Simulation summary

- HfPtSi [F-43m], +2% uniaxial strain along [001]: MGGAC theoretical band gap 1.2 eV
- Cd2ZnSSe2 [Imm2, #44]: HISS+SOC theoretical band gap 2.1 eV
- ZrNi2Cu3 [Cmmm, #65]: GGA-PBEsol theoretical band gap 0.0 eV
- hexagonal InGaO3, -1.5% uniaxial strain along [11-20]: HSE theoretical band gap 3.3 eV; vs expt.: unstrained InGaO3 (β-Ga2O3 type, C2/m): band gap 3.3 eV (approximate)
- MgZn4S3Se2 [R3m]: DD-r2SCANH theoretical band gap 3.2 eV
- Ti6Cd2Cu [Fmmm, #69], +0.75% uniaxial strain along [010]: HSE theoretical band gap 0.0 eV
- 2H-WTe2: HSE theoretical band gap 1.2 eV; vs expt.: WTe2 (1T' monolayer, Pmn21): band gap 0.06 eV (monolayer, film, ARPES)
- Au5SiP [P4/mmm, #123]: LDA theoretical band gap 0.0 eV
- BaLaAuS3 [Cmcm, #63], on the lattice of BaLaAgS3: HSE theoretical band gap 2.6 eV
- Ca4AuZn [P4/mmm, #123]: HSEsol theoretical band gap 0.0 eV
- Ba2LaO3F [P4/nmm, #129]: HSEsol theoretical band gap 3.8 eV
- AlPt [Pmma, #51]: HSE theoretical band gap 0.0 eV; vs expt.: AlPt (cubic chiral B20 (FeSi type), P213): band gap 0 eV (metallic, no gap)